CaZn2GaSi in I4mm by PET-OMat-S (machine-learned potential) => incompressibility 62 GPa
Ti2RuAgAl2 in P-6m2 by DFT-HSE06 => average DOS within approximately ±0.2 eV of the Fermi level 0.383 states/eV per atom
S5 Se2 Sn3 Ta1 Te1 in Pm by DFT-r2SCAN => average DOS within approximately ±0.4 eV of the Fermi level 0.202 states/eV per atom
Al4 Au1 Ca2 Pt5 in Cmmm, uniaxial ε_[001] = +1.5%, ε⊥ = 0 by DFT-PBEsol => mean nearest-neighbour distance 2.657 angstrom, d_min(Au–first shell) 2.619 angstrom, longest Au–neighbour distance in the first coordination sphere 2.791 angstrom
Ca3 Ga2 O6 in I4/mmm by DFT-r2SCAN => enthalpy of formation -2.7 eV atom⁻¹
CaGd2InS in P4/mmm by PBEsol+SOC (remark: not the ground state) => net spin moment 2.8 μB per atom
TiMoRuPt in Ama2 by SevenNet-0 (machine-learned potential) (remark: doubtful: the cell is unstable against strain in DFT) => VRH shear modulus G 42.62 GPa, Hill-averaged Young's modulus 120.5 GPa, ν_VRH 0.414, polycrystalline longitudinal sound velocity 4.949 km s⁻¹, polycrystalline shear wave velocity 1.893 km s⁻¹, θD^el 257.2 K
Al1 Ru4 Ti5 in P4/mmm by DFT-r2SCAN => unit-cell parameter a 3.085 angstrom, unit-cell parameter c 15.45 angstrom, crystallographic density Dx 7.573 g/cm³, mean nearest-neighbour distance 2.651 angstrom
Be2 S1 Te3 Zn2 in Pmm2 by AM05 => theoretical electronic band gap 1.6 eV
Ta1 Ti1 W2 in Fm-3m by DFT-PBEsol => enthalpy of formation 0.0 eV atom⁻¹
Ag3 S3 Se1 V1 in R3m by DFT-PBEsol => enthalpy of formation -0.4 eV atom⁻¹
BSi2P in I-42d, at 6 GPa by DFT-HSE06 => unit-cell parameter a 4.887 angstrom, unit-cell parameter c 9.705 angstrom, crystallographic density Dx 2.807 g/cm³, mean nearest-neighbour distance 2.050 angstrom, d_min(B–first shell) 1.980 angstrom, longest B–neighbour distance in the first coordination sphere 1.980 angstrom
Mo4 Ta1 W1 in Cmmm by OFR2 => average DOS within approximately ±0.2 eV of the Fermi level 0.480 states/eV per atom
Ag1 Cu1 Pt2 in Pmmm by DFT-PBEsol (remark: without LO-TO splitting) => highest Γ-point phonon frequency 211 cm⁻¹
Cu3 P1 Se4 in P-43m, +1% biaxial strain parallel to (001) by SevenNet-l3i5 (machine-learned potential) => lowest zone-center optical phonon frequency (negative if imaginary) 38.63 cm⁻¹
F6 Sc1 Tl1 in R-3, under uniaxial strain of +2.4% in the [0001] direction by DFT-r2SCAN => mean lateral strain ε_lat -1.768 %
Hg3ZnS2Te2 in Pmm2, +2.4% biaxial strain in the (001) plane by DFT-r2SCAN => atomic volume 29 Å³/atom
Al1 Ni1 Rh2 in P4/mmm by HISS (remark: doubtful: a missing or small moment may come from starting with too little spin, or none) => average DOS within approximately ±0.4 eV of the Fermi level 0.484 states/eV per atom, maximum zone-centre phonon frequency ω_max of the modelled cell 358.6 cm⁻¹
coesite (SiO2) in C2/c, -0.5% biaxial strain in the (010) plane by B3LYP => theoretical minimum direct band gap 8.299 eV; vs observed: unstrained SiO2 (P42/mnm): optical gap = 8.75 eV (single crystal, 290 K, optical absorption threshold)
Cd1 Mg2 S1 Se3 Zn1 in Cm by r2SCAN+D3(BJ) => atomic volume 25 Å³/atom
GeSn6C in P3m1, +1.2% biaxial strain in the (0001) plane by DFT-PBEsol (remark: without LO-TO splitting) => highest Γ-point phonon frequency 508 cm⁻¹
Cd3 Mg1 Se3 Te1 in P3m1 by evGW0@r2SCAN => theoretical electronic band gap 1.4 eV
Cs3 La3 S1 Te5 in Cm by DFT-PBEsol => enthalpy of formation -1.5 eV atom⁻¹
H6 K1 Mg1 Rh1 in F-43m by r2SCAN+SOC => average electron effective mass 0.54 m_0
Li2Na2SeTe in P4mm by MGGAC => average electron effective mass 0.35 m_0
Sc4GaN5 in R-3m by DFT-PBEsol => atomic volume 11 Å³/atom
Ga1 In2 S3 Sc6 in C2/m by DFT-r2SCAN => atomic volume 20 Å³/atom
Ba1 S1 in R3m, constrained to the SrS lattice by sX-LDA => theoretical minimum direct band gap 2.718 eV; vs observed: unstrained Ba1 S1 (phase not stated): smallest direct gap = 3.94 eV (2 K, at X)
As1 Ga2 N1 in P3m1 by DFT-r2SCAN => ρab (phonon-limited, 300 K) 38.77 μΩ-cm, c-axis resistivity due to electron-phonon scattering at 300 K 63.03 μΩ-cm, λep 0.243, mean free path of electrons at 300 K 14.62 nm
B2 Pb1 Se4 in I422 by DFT-PBEsol => enthalpy of formation -0.2 eV atom⁻¹
herzenbergite (SnS), +3% biaxial (100) strain at constant perpendicular cell length by DFT-r2SCAN => strain-induced change in total energy 10.42 meV atom⁻¹, average in-plane normal stress (+ tensile, − compressive) 2.066 GPa
Ge4 Si3 Sn1 in P3m1, under 1.5 GPa by DFT-r2SCAN => volume strain εV -1.953 %